Computed values

Compound	Symmetry	Case	Method	Remark	Result	expt.
MgZn2O3	Cc, No. 9	-4.5% uniaxial strain along [001]	optB88-vdW	-	hole mass (harmonic mean over directions) 0.804 m_e	-
AgHgSbS3	Cc	-	r2SCAN meta-GGA	-	hole mass (harmonic mean over directions) 0.765 m_e	-
PbO	-	sheet	WC	-	hole mass (harmonic mean over directions) 1.603 m_e	-
3R-tungsten disulfide	R3m, No. 160	+2% uniaxial strain along [0001]	GFN1-xTB (tight binding)	-	hole mass (harmonic mean over directions) 0.683 m_e; energy relative to the unstrained cell 1.397 meV/atom; uniaxial stress, positive in tension 1.231 GPa	WS2 (single layer, P63/mmc): hole mass 0.4 m_e (monolayer, film, 110 K, ARPES)
ordered In0.75Ga0.25S	-	atomically thin sheet	DFT (PBEsol)	doubtful	hole mass (harmonic mean over directions) 3.947 m_e	-
indium monotelluride	P-6m2, No. 187	-1.5% biaxial strain in the (0001) plane	PBE+D4	-	hole mass (harmonic mean over directions) 0.132 m_e; energy relative to the unstrained cell 3.127 meV/atom; mean in-plane stress, positive in tension -0.984 GPa	unstrained InTe (tetragonal, I4/mcm): hole mass 0.26 m_e
manganese gallate	Fd-3m, No. 227	-	optB86b-vdW+U	doubtful	hole mass (harmonic mean over directions) 1.330 m_e	-
Ga2AlAs3	Imm2, No. 44	+0.8% uniaxial strain along [010]	DFT (PBE)	-	hole mass (harmonic mean over directions) 0.104 m_e; energy relative to the unstrained cell 0.473 meV/atom; uniaxial stress, positive in tension 0.815 GPa	-